CsPbBrCl<sub>2</sub> (No. 123) by PET-OMAD-S (machine-learned potential) => bulk modulus 22 GPa
Cd3ZnSeS3 (Pmm2) by DFT (PBE) => bulk modulus 54 GPa
galena (PbS) (Fm-3m) by DFT-LDA => bulk modulus 66 GPa [lab value: bulk modulus = 58.6 GPa (295 K, Voigt-Reuss-Hill average of measured elastic constants)]
Sn5SiGe6 (P31m) by DFT (PBEsol) => bulk modulus 56 GPa
Hf<sub>2</sub>TaC<sub>3</sub> (No. 139) by SevenNet-0 (machine-learned potential) => bulk modulus 283 GPa
MoCrB<sub>2</sub> (No. 109) by SevenNet-0 (machine-learned potential) => bulk modulus 297 GPa
Mg2CdZnO4 (P4/mmm) by MACE-MPA-0 (machine-learned potential) => bulk modulus 146 GPa
Bi<sub>2</sub>InGaO<sub>6</sub> (No. 146) by SevenNet-0 (machine-learned potential) => bulk modulus 136 GPa
Sr<sub>4</sub>ZrTi<sub>3</sub>O<sub>12</sub> (No. 229) by rigid-ion Morse (force field) => bulk modulus 171 GPa
ordered AlSb<sub>0.5</sub>As<sub>0.5</sub> (No. 115) by DFT (PBEsol) => bulk modulus 62 GPa
Cs4CdPb3Br12 (Im-3m) by PET-OMat-S (machine-learned potential) => bulk modulus 20 GPa
Zr5C2N3 (R-3m) by PET-OMat-S (machine-learned potential) => bulk modulus 229 GPa